TiO (titanium(II) oxide) (space group P6̄2m), Sr substitutional on Ti (6-fold site), on 1 of 18 sublattice sites; r²SCAN; lattice constant a: 5.043 Å; lattice constant c: 2.909 Å; mean distance from the doped site to its 6 nearest neighbours: 2.305 Å; change in volume per atom: 4.098 %
Ti12NiAl3 (space group P4/mmm); r²SCAN; lattice constant a: 4.005 Å; lattice constant c: 16.11 Å
AuCu I; r²SCAN; lattice constant a: 2.853 Å; lattice constant c: 3.569 Å; vs experimental value: a = 2.8, c = 3.67 Å (diffraction)
Ni1 Pd1 Zn5 (space group P4/mmm), Al substitutional on Zn (14-fold site), on 1 of 20 sublattice sites; GGA-PBEsol; lattice constant a: 3.999 Å; lattice constant c: 6.139 Å; mean distance from the doped site to its 14 nearest neighbours: 2.764 Å; change in volume per atom: 0.357 %
Ba2 Cu1 Sn4 Zn3 (space group C222), Ge substitutional on Sn (site 1 of 3), on 1 of 12 sublattice sites; r²SCAN; lattice constant a: 6.659 Å; lattice constant b: 6.667 Å; lattice constant c: 11.15 Å; mean distance from the doped site to its 4 nearest neighbours: 2.701 Å; change in volume per atom: -1.163 %
Al3 Cr2 (space group P4₁32); GGA-PBEsol; lattice constant a: 6.452 Å; density: 4.574 g/cm³; mean distance to the nearest neighbour: 2.551 Å; shortest distance between two atoms: 2.397 Å
Co2 Ge5 Ni2 Si3 (space group Cm); r²SCAN; lattice constant a: 5.541 Å; lattice constant b: 10.69 Å; lattice constant c: 5.542 Å
La4 S1 Sb1 Se2 (space group Imma); r²SCAN; lattice constant a: 8.715 Å; lattice constant b: 8.762 Å; lattice constant c: 12.36 Å
Be1 I4 Zn1 (space group I222), In substitutional on Zn, on 1 of 8 sublattice sites; HSE06+D3; lattice constant a: 6.292 Å; lattice constant b: 6.528 Å; lattice constant c: 11.62 Å; mean distance from the doped site to its 4 nearest neighbours: 2.938 Å; change in volume per atom: 1.371 %
L12 MnNi₃ (space group Pm3̄m), Cu substitutional on Ni, on 1 of 24 sublattice sites; r²SCAN; lattice constant a: 3.552 Å; mean distance from the doped site to its 12 nearest neighbours: 2.523 Å; change in volume per atom: 0.394 %
Ba3 Ni1 O5 (space group I4/mcm), S substitutional on O (next to 6 Ba), on 1 of 20 sublattice sites; r²SCAN; lattice constant a: 7.425 Å; lattice constant c: 11.58 Å; mean distance from the doped site to its 6 nearest neighbours: 2.993 Å; change in volume per atom: 4.209 %
In1 Pt1 Zr1 (space group F4̄3m); r²SCAN; lattice constant a: 6.410 Å
Co1 Ga4 Ni3 Y2 (space group P4̄m2); r²SCAN; lattice constant a: 4.023 Å; lattice constant c: 9.813 Å
Ba1 Sr1 Te2 (space group R3̄m); r²SCAN; lattice constant a: 4.868 Å; lattice constant c: 23.87 Å; density: 4.883 g/cm³; mean distance to the nearest neighbour: 3.415 Å; mean distance from Sr to its 6 nearest neighbours: 3.386 Å
Ni1 Pt1 Ti1 Zn1 (space group I4̄m2); r²SCAN; lattice constant a: 3.849 Å; lattice constant c: 7.298 Å
ilmenite-type zinc metagermanate, Co substitutional on Zn, dopant: Co, 25%; HSE; lattice constant a: 4.961 Å; lattice constant c: 13.90 Å; mean distance from the doped site to its 3 nearest neighbours: 2.018 Å; change in volume per atom: -0.079 %